{"formula": "Pb2SnBr6", "sg": "R-3m, No. 166", "case": "neutral Pb_Br defect (site 2 of 3), 36-atom cell", "xc": "r²SCAN+rVV10", "remark": "doubtful", "maximum spin magnetic moment on a single atom [μB]": 1.034}
{"formula": "(11-20) VSnO2 surface", "sg": "R-3m, No. 166", "case": "6.1 Å film", "xc": "HSE03", "maximum spin magnetic moment on a single atom [μB]": 2.128}
{"formula": "Pb2TaRuO6", "sg": "R-3", "case": "(11-20) surface, 8.5 Å film", "xc": "r²SCAN+rVV10", "maximum spin magnetic moment on a single atom [μB]": 0.692}
{"formula": "Tl2CdMnF6", "sg": "Fm-3m, No. 225", "xc": "DFT-PBEsol", "maximum spin magnetic moment on a single atom [μB]": 4.483}
{"formula": "(0001) MnNi3 surface", "sg": "P63/mmc, No. 194", "case": "4.0 Å film", "xc": "PBEsol+SOC", "maximum spin magnetic moment on a single atom [μB]": 3.654, "largest magnitude of the atomic orbital moment μL [μB]": 0.031}
{"formula": "θ-Al2O3", "case": "Re_Al defect (4-fold site), 1 in 12", "xc": "DFT-HSE06", "remark": "doubtful: two programs disagree under PBEsol", "maximum spin magnetic moment on a single atom [μB]": 1.105}
{"formula": "MnFeSi", "sg": "P3m1", "xc": "DFT-PBEsol", "remark": "not the ground state; doubtful: the moment doesn't fit the electron count, so bands are partly filled on this k-mesh", "maximum spin magnetic moment on a single atom [μB]": 2.148}
{"formula": "Ti2VSn2S10", "sg": "C2/m, No. 12", "case": "isolated sheet, 2 layers", "xc": "HSE06+D3(BJ)", "maximum spin magnetic moment on a single atom [μB]": 1.067}
{"formula": "MnNi3Se6", "sg": "R-3, No. 148", "xc": "DFT-HSE06", "remark": "doubtful", "maximum spin magnetic moment on a single atom [μB]": 3.711}
{"formula": "H2MnOCl2", "sg": "Pnma, No. 62", "xc": "AM05+U", "maximum spin magnetic moment on a single atom [μB]": 4.629}
{"formula": "(11-20) RbLiRuF6 surface", "sg": "P312, No. 149", "case": "10.6 Å film", "xc": "DFT-r2SCAN", "maximum spin magnetic moment on a single atom [μB]": 2.415}
{"formula": "LiMnPO5", "sg": "P-1, No. 2", "xc": "DFT-r2SCAN", "maximum spin magnetic moment on a single atom [μB]": 2.436}
{"formula": "La2FeAlO6", "sg": "I4/m, No. 87", "xc": "AM05+U", "remark": "not the ground state", "maximum spin magnetic moment on a single atom [μB]": 4.252}
{"formula": "MnNiS4", "case": "isolated sheet", "xc": "HISS", "maximum spin magnetic moment on a single atom [μB]": 3.471}
{"formula": "(110) K2NaCrH6 surface", "sg": "Fm-3m, No. 225", "case": "11.4 Å film", "xc": "GAM", "maximum spin magnetic moment on a single atom [μB]": 3.135}
{"formula": "rhombohedral double perovskite Ba2BiTaO6", "case": "Lu_Ta defect, 1 in 4", "xc": "r²SCAN+rVV10", "maximum spin magnetic moment on a single atom [μB]": 0.178}
{"formula": "K2MnI5", "sg": "I4mm", "case": "(100) surface, 12.5 Å film", "xc": "HISS", "maximum spin magnetic moment on a single atom [μB]": 4.466}
{"formula": "Ta2O5", "sg": "Cmmm, No. 65", "case": "Ru_Ta defect, 1 in 8", "xc": "DFT-r2SCAN", "remark": "doubtful: differences from other cells or methods may come from unequal k-meshes, smearings or other settings", "maximum spin magnetic moment on a single atom [μB]": 1.633}
{"formula": "RbZn2BO3Br2", "sg": "R32", "case": "Ga substituting for Zn, 1 in 8", "xc": "DFT-HSE06", "remark": "doubtful: the result may have an error that comes from the set-up or the analysis", "maximum spin magnetic moment on a single atom [μB]": 0.212}
{"formula": "(100) Cs2MoOBr5 surface", "sg": "I4mm, No. 107", "case": "11.2 Å film", "xc": "DFT (LDA)", "maximum spin magnetic moment on a single atom [μB]": 0.809}
{"formula": "M'-type DyTaO4", "xc": "DFT-HSE06", "remark": "not the ground state", "maximum spin magnetic moment on a single atom [μB]": 4.937}
{"formula": "SrVO3", "sg": "P21/m, No. 11", "xc": "HLE17", "maximum spin magnetic moment on a single atom [μB]": 1.072}
{"formula": "Sr2Cu2CoO2S2", "sg": "I4/mmm, No. 139", "xc": "DFT-HSE06", "maximum spin magnetic moment on a single atom [μB]": 2.595, "experiment": "ordered moment = 3.81 μB (for Co, powder neutron diffraction)"}
{"formula": "(11-20) InMnVF6 surface", "sg": "P312, No. 149", "case": "5.5 Å film", "xc": "HISS", "maximum spin magnetic moment on a single atom [μB]": 4.351}
{"formula": "(110) MnSn4Te5 surface", "sg": "I4, No. 79", "case": "13.8 Å film", "xc": "EV93", "remark": "not the ground state", "maximum spin magnetic moment on a single atom [μB]": 4.282}
{"formula": "MgMnZn4Se6", "sg": "P-6, No. 174", "xc": "DFT-r2SCAN", "maximum spin magnetic moment on a single atom [μB]": 4.400}
{"formula": "CdFe2O4", "sg": "I41/amd", "xc": "r²SCAN+rVV10", "maximum spin magnetic moment on a single atom [μB]": 4.026}
{"formula": "Cu2CoSiO5", "sg": "C2/m", "xc": "B3PW91", "remark": "doubtful", "maximum spin magnetic moment on a single atom [μB]": 2.709}
{"formula": "zircon GdVO4", "xc": "N12", "maximum spin magnetic moment on a single atom [μB]": 6.752}
{"formula": "CrAlF6", "sg": "R-3, No. 148", "xc": "r²SCAN+rVV10", "maximum spin magnetic moment on a single atom [μB]": 2.548}
{"formula": "Ba3Mn2WO9", "sg": "P-3m1, No. 164", "xc": "r²SCAN+rVV10", "maximum spin magnetic moment on a single atom [μB]": 3.576}
{"formula": "(110) ScCoPtGa surface", "sg": "F-43m, No. 216", "case": "6.5 Å film", "xc": "DFT-PBEsol", "remark": "doubtful", "maximum spin magnetic moment on a single atom [μB]": 0.000}